Calculated properties

Within GGA-PBE, C1 Ta1 in P6_3/mmc (relaxed from the NiAs structure type) (remark: doubtful: it includes the strain energy of another functional's geometry) is found to have an energy relative to the rocksalt structure of 349.1 meV/atom. Ge1 O8 Si3 in Cmmm was studied in DFT-LDA, where its hole mass (harmonic mean over directions) equals 1.216 m_e. hexagonal CdSe was studied in GGA-PBEsol, where its lattice constant a equals 4.307 Å, its lattice constant c equals 7.030 Å, its density equals 5.628 g/cm³ and its mean distance to the nearest neighbour equals 2.636 Å. In experiments on CdSe (P63mc), a = 6.05 Å and the density is 5.74 g/cm³ (300 K). Within GGA-PBEsol, Mo1 Pd1 S4 in Imma is found to have an energy of formation of -0.35 eV per atom. Within GGA-PBEsol, hcp La in P6_3/mmc is found to have a volume of 34.8 Å³ per atom. When La (Fm-3m) is measured, the volume is 37.13 Å³/atom (diffraction). N3 Ta1 W1 Zr1 in P3m1 (at 20 gigapascals) was studied in r²SCAN, where its lattice constant a equals 3.080 Å, its lattice constant c equals 7.549 Å, its density equals 13.34 g/cm³, its mean distance to the nearest neighbour equals 2.154 Å, its shortest distance from W to its first shell of neighbours equals 2.124 Å and its longest distance from W to its first shell of neighbours equals 2.183 Å. Within GGA-PBE, Cd1 Ge2 In2 in I4_1/amd is found to have a density of states within about 0.2 eV of the Fermi level of 0.449 states/eV per atom. Al1 B2 Ga1 N4 in Cm was studied in GGA-PBEsol, where its hole mass (harmonic mean over directions) equals 0.690 m_e. Within GGA-PBEsol, Au1 Li1 O1 in Fddd (at 5 gigapascals) is found to have a computed band gap of 0.34 eV. Cu2 Se2 Tl1 in I4/mmm (under biaxial strain of +1.2% in the (100) plane) was studied in GGA-PBE, where its density of states within about 0.2 eV of the Fermi level equals 0.483 states/eV per atom, its energy relative to the unstrained cell equals 1.050 meV/atom and its mean in-plane stress, positive in tension equals 0.694 GPa. Ag1 Au7 in Fm-3m was studied in PET-OMat-S (machine-learned potential), where its volume equals 17.9 Å³ per atom. VAl3O6 in R3 (-3% biaxial strain in the (0001) plane, other dimensions held) was studied in GGA-PBE (remark: doubtful), where its energy relative to the unstrained cell equals 31.04 meV/atom. Li4 O4 Re1 in I4/m was studied in revTPSS (remark: doubtful: it includes the strain energy of another functional's geometry), where its energy of formation equals -1.69 eV per atom. CoAuAl6 in P-6m2 was studied in EAM (force field), where its elastic constant C11 equals -114.3 GPa, its elastic constant C12 equals 263.7 GPa, its elastic constant C13 equals 55.74 GPa, its elastic constant C33 equals 151.6 GPa and its elastic constant C44 equals 1.41 GPa. C1 Cr1 Ti1 in P3m1 (in the unit cell of TiWC) was studied in GGA-PBE, where its Drude plasma energy (along c) equals 2.641 eV, its resistivity times mean free path, ρλ (mean over directions) equals 11.55 10⁻¹⁶ Ω m², its resistivity times mean free path, ρλ (in the basal plane) equals 10.53 10⁻¹⁶ Ω m² and its resistivity times mean free path, ρλ (along c) equals 14.32 10⁻¹⁶ Ω m². Al5 As7 Ga2 in C2 (C2 site ordering, fraction of unlike pairs = 48%) was studied in mBJ (remark: doubtful), where its mean electron mass equals 0.39 electron masses. ZrTiNbN3 in Imm2 (+1.6% biaxial strain in the (001) plane) was studied in GGA-PBE, where its longest distance from N to its first shell of neighbours equals 2.273 Å and its strain normal to the (001) plane equals -1.270 %. Within GGA-PBEsol, Ag1 Mn3 Ni2 P3 in Amm2 (+1.6% (001) biaxial strain, out-of-plane dimension fixed) is found to have a net moment of 0.78 μB per atom. Within PBE+D3(BJ), chalcopyrite AgAlSe2 (under biaxial strain of +1.5% in the (110) plane) is found to have a computed smallest direct gap of 1.188 eV. Experimentally, unstrained AgAlSe2 (I-42d) has a band gap of 2.5 eV. Within GGA-PBE, Sc2GaN3 in P-3m1 (on the lattice of Sc2InN3) is found to have an elastic constant C11 of 283.3 GPa, an elastic constant C12 of 79.21 GPa, an elastic constant C13 of 27.74 GPa, an elastic constant C33 of 320.7 GPa and an elastic constant C44 of 36.96 GPa. Ga2 Ge2 O5 in P-3m1 was studied in r2SCAN+rVV10, where its volume equals 11.5 Å³ per atom. Within GGA-PBE, Ba2 O9 Sr1 Ti3 in P3m1 (uniaxial ε_[1-100] = +2%, ε_⊥ = 0) is found to have a mean distance to the nearest neighbour of 2.049 Å, a shortest distance from Ti to its first shell of neighbours of 1.861 Å and a longest distance from Ti to its first shell of neighbours of 1.889 Å. Nb1 S1 Se1 in P-6m2 was studied in rev-vdW-DF2, where its computed band gap equals 0.00 eV. Al6 As1 N5 in Cm was studied in optB86b-vdW, where its density of states within about 0.4 eV of the Fermi level equals 0.028 states/eV per atom.